Simulation summary

- LuGaN2 (P4/mmm): GGA-PBEsol density 9.759 g/cm³, mean distance to the nearest neighbour 2.259 Å, lattice constant a 3.204 Å, lattice constant c 4.519 Å, mean distance from the Lu site to its 6 nearest neighbours 2.264 Å
- TaNbCN (P3m1): GGA-PBE lattice constant a 3.004 Å, lattice constant c 5.746 Å, density 11.09 g/cm³, mean distance to the nearest neighbour 2.245 Å
- InAl2GaPAs3 (Pm): GW (G0W0@PBE) calculated band gap 1.70 eV
- RhCuAl4 (I422): AM05 density of states within about 0.2 eV of the Fermi level 0.371 states/eV per atom
- HfTiS2Se2, two-dimensional crystal, ε = +1.5% along the shortest lattice translation, zero transverse strain: GGA-PBE (remark: doubtful) ionization potential 5.72 eV
- 3C-carborundum (F-43m), [001] axis strained uniaxially by +1%: GGA-PBE (remark: without LO-TO splitting) highest zone-center phonon 772 cm-1 [experimental value: unstrained SiC (3C (zinc blende), F-43m): highest zone-centre phonon = 797.5 cm⁻¹ (292 K, FTIR reflectance)]
- fcc calcium metal, -3% strain along the [001] axis, no transverse cell relaxation: RPBE density of states within about 0.2 eV of the Fermi level 1.303 states/eV per atom, energy relative to the unstrained cell 2.589 meV/atom, uniaxial stress, positive in tension -0.621 GPa
- In4GaP5 (I-4m2): DFT-LDA hole mass (harmonic mean over directions) 0.119 m_e
- HfSc3N4 (Pm-3m): MACE-MPA-0 (machine-learned potential) shear modulus (Hill average) 176.4 GPa, Young's modulus (Hill average) 418.8 GPa, elastic constant C11 446.2 GPa, elastic constant C12 111.2 GPa, elastic constant C44 182.6 GPa
- CaTb2FeO5 (I4/mcm): PBE+U volume 13.3 Å³/atom
- CdI2-type MgBr2 (P-3m1), -0.5% biaxial strain in the (0001) plane: PET-MAD-S 1.6+D3(BJ) (machine-learned potential) energy relative to the unstrained cell 0.316 meV/atom, mean in-plane stress, positive in tension -0.398 GPa
- Mn (P4132): GGA-PBE volume 10.9 Å³/atom [experimental value: Mn (I-43m): volume = 12.20 Å³/atom (diffraction)]
- Hf2AlTiC4 (Pmmm), [100] axis strained uniaxially by -0.5%: DFT-LDA volume 11.0 Å³/atom
- TaNbVN3 (Pm): MACE-MPA-0 (machine-learned potential) shear modulus (Hill average) 131.0 GPa, Young's modulus (Hill average) 346.0 GPa, Poisson's ratio (Hill average) 0.321, longitudinal speed of sound in a polycrystal 7.092 km/s, transverse speed of sound in a polycrystal 3.643 km/s, elastic Debye temperature 558.5 K
- double perovskite caesium silver antimony chloride (Fm-3m): GGA-PBE formation energy -1.34 eV/atom
- Y3ScNi4Sb4 (P-43m): MACE-MPA-0 (machine-learned potential) (remark: without LO-TO splitting) highest zone-center phonon 209 cm-1